Calculated properties

Within DFT (r2SCAN), Ba2SiSe5 (Cm) is found to have a static permittivity of 14.

Within DFT (PBEsol), Na2MgHgF6 (R3) (-0.5% axial strain in the [1-100] direction) is found to have a static permittivity of 7.

cotunnite hafnium dioxide (Pnma) was studied in DFT (r2SCAN), where its static permittivity equals 26. Experimentally, HfO2 (phase not stated) has a static permittivity of 25 (bulk value).

bismuth triselenide (P2_1/m) (under biaxial strain of -3% in the (100) plane) was studied in DFT (r2SCAN), where its static permittivity equals 47. As measured, unstrained Bi2Se3 (rhombohedral tetradymite, R-3m) has a static permittivity of 113 (in the basal plane).

Within DFT (r2SCAN), K2PdO2 (Immm) is found to have a static permittivity of 9.

Within DFT (r2SCAN), Lu2BiAsO8 (C2) (under biaxial strain of +1.2% in the (001) plane) (remark: doubtful: the cells may differ in a second way, such as a distortion that only some of them made, so their differences needn't come from the stated change) is found to have a static permittivity of 17.

Within DFT (r2SCAN), ScRhZn4 (F-43m) (+2.4% uniaxial strain along [001]) (remark: doubtful) is found to have a static permittivity of 60.

Within DFT (r2SCAN), Hf2ZrSiO8 (I-4) is found to have a static permittivity of 20.